Computed values

compound; space group; case; functional; remark; result; expt.
monoclinic MoSeTe; Pm, No. 6; Sb_Mo (next to 2 Mo, 2 Se and 4 Te), 25% Sb; DFT-LDA; -; DOS within ~0.4 eV of E_F 0.470 states/eV per atom; -
monoclinic TiV₃O₈; C2/m, No. 12; -; HSE06 hybrid DFT; -; net magnetization 0.2 Bohr magnetons per atom; -
rhombohedral CsBe₂BO₃F₂; R32, No. 155; -; HSE06@PBE; -; "computed maximum bandgap in the neighbourhood of the Fermi energy 7.650 eV; computed energy separation between the highest filled and lowest empty states 7.650 eV"; optical gap 8.23 eV (UV absorption edge)
willemite-II silicon nitride; I4̄3d, No. 220; C_N, 1 in 16; PET-OMat-S+D3(BJ) (machine-learned potential); -; substitution energy 3.3 eV; -
tetragonal Ta₂Mo₂CN; I4̄m2, No. 119; -; SevenNet-l3i5 (machine-learned potential); -; "isotropic shear modulus μ (Hill approximation) 81.60 GPa; modulus of elasticity (Hill average) 218.4 GPa; single-crystal elastic constant C11 477.0 GPa; single-crystal elastic constant C12 118.1 GPa; single-crystal elastic constant C13 149.2 GPa; single-crystal elastic constant C33 284.3 GPa"; -
eta-AuSn₄; Ccce, No. 68; (001) slab, 6.6 Å film; DFT (PBE); doubtful; DOS within ~0.2 eV of E_F 0.406 states/eV per atom; -
tetragonal BaNiS₂; P4/nmm, No. 129; (100) slab, 4.3 Å film; DFT (PBE); -; surface energy 0.6 J/m²; -
halite (sodium chloride); -; (001) slab, 8.4 Å film; DFT (PBEsol); -; conduction band minimum below the vacuum level 1.7 eV; NaCl (Fm-3m): electron affinity 0.5 eV
tetragonal SnGe₃S₈; I4̄2m, No. 121; -; PET-OMat-S+D3(BJ) (machine-learned potential); -; incompressibility 35 GPa; -
monoclinic SiGe₅; P2₁, No. 4; -; vdW-DF; -; formation energy 0.2 eV/atom; -
HfTaTe4; P2/m; I substituting for Te (next to 1 Hf and 2 Ta), 25% I; optB88-vdW; -; DOS within ~0.4 eV of E_F 0.657 states/eV per atom; -
NaNiSe2; C2/c; (001) surface, 7.3 Å film; DFT (PBEsol); -; DOS within ~0.2 eV of E_F 0.704 states/eV per atom; -
rhombohedral Ta₄NbC₅; R3̄m, No. 166; V_C⁰ (site 1 of 3), 40-atom cell, from the pure elements; DFT (PBEsol); -; defect formation enthalpy ΔH_f 0.5 eV; -
stishovite (silica); P4₂/mnm, No. 136; (001) slab, 6.7 Å film; DFT (PBEsol); -; conduction band minimum below the vacuum level 4.5 eV; SiO2 (phase not stated): electron affinity 0.9 eV
tetragonal SnSi₂; I4₁/amd, No. 141; (100) slab, 4.1 Å film, hydrogen-capped; DFT (PBEsol); -; ionization potential 4.7 eV; -
hexagonal Tl₂VCS; P6̄m2, No. 187; -; SevenNet-l3i5 (machine-learned potential); -; formation energy 0.2 eV/atom; -